Calculated properties

Ba(N3)2 (P21/m) was studied in r2SCANh, where its calculated least direct gap equals 5.01 eV.
Within PBE0, cubic perovskite cesium calcium chloride (using the r2SCAN-rVV10 relaxed structure) is found to have a calculated least direct gap of 7.79 eV.
Experimentally, LuFeO3 (Pnma) has an optical gap of 2.06 eV (orthorhombic perovskite, powder, direct-transition Tauc fit, UV-vis absorbance). orthorhombic LuFeO3 (Pnma) (on the r2SCAN+U structure) was studied in LC-ωPBE, where its calculated least direct gap equals 8.96 eV.
In the lab, Y2S3 (P21/m) shows a band gap of 2.58 eV (monoclinic). δ-yttrium sulfide (geometry: r2SCAN) was studied in CAM-B3LYP, where its calculated least direct gap equals 5.21 eV.
Within r2SCAN+D3, Pb3Bi(PO4)3 (Cc) is found to have a calculated least direct gap of 4.35 eV.
Ag3PO4 (P-43n) (on the r2SCAN structure) was studied in DD-RSH-CAM with spin-orbit coupling, where its calculated least direct gap equals 3.24 eV.
Within vdW-DF-cx, NaH (sodium hydride) (Fm-3m) is found to have a calculated least direct gap of 4.70 eV.
In the lab, Ba2YTaO6 (Fm-3m) shows a band gap of 4.6 eV (powder, diffuse reflectance). Within r2SCAN0, double perovskite barium yttrium tantalate (Fm-3m) is found to have a calculated least direct gap of 6.15 eV.
In the lab, CdCr2Se4 (Fd-3m) shows a band gap of 1.3 eV (spinel, 298 K, approximate). cadmium chromium selenide spinel was studied in SCAN, where its calculated least direct gap equals 0.98 eV.
Experimentally, Cu4O3 (tetragonal paramelaconite, I41/amd) has a smallest direct gap of 1.65 eV (film, UV-vis transmittance and reflectance). paramelaconite (Cu₄O₃) was studied in r2SCAN+rVV10, where its calculated least direct gap equals 0.72 eV.
YCsTe₃O₈ (R-3) was studied in vdW-DF3-opt2, where its calculated least direct gap equals 3.37 eV.
Within PBE, Na₂MgC₂O₆ (R-3) is found to have a calculated least direct gap of 4.57 eV.
Measurements on GaYBa2Te5 (Cmc21) find a band gap of 1.08 eV (powder, diffuse reflectance). GaYBa₂Te₅ (Cmc2₁) was studied in PBE0, where its calculated least direct gap equals 1.78 eV.
Within B3LYP, hexagonal P4O10 (R3c) is found to have a calculated least direct gap of 8.09 eV.
KSi₂P₃ (C2/c) was studied in vdW-DF-cx, where its calculated least direct gap equals 1.10 eV.
Experimentally, Tl6SeI4 (P4/mnc) has a band gap of 1.86 eV (tetragonal, direct). Tl₆SeI₄ (thallium selenoiodide) (P4/mnc) (using the r2SCAN-rVV10 relaxed structure) was studied in PBE0, where its calculated least direct gap equals 2.51 eV.